Computed values

double perovskite Sr<sub>2</sub>InTaO<sub>6</sub> by r2SCAN -> cell volume per atom 13.4 Å^3/atom; vs experimental value: volume 13.35 Å³/atom (diffraction)
SrCa<sub>2</sub>Mn<sub>6</sub>P<sub>6</sub> (space group R-3) by r2SCAN+rVV10 -> maximum atomic magnetic moment μ<sub>max</sub> 3.83 μ_B, μ_0M_s 0.00 T, min(E<sub>non</sub>-FM) − E<sub>FM</sub> -403 meV per magnetic atom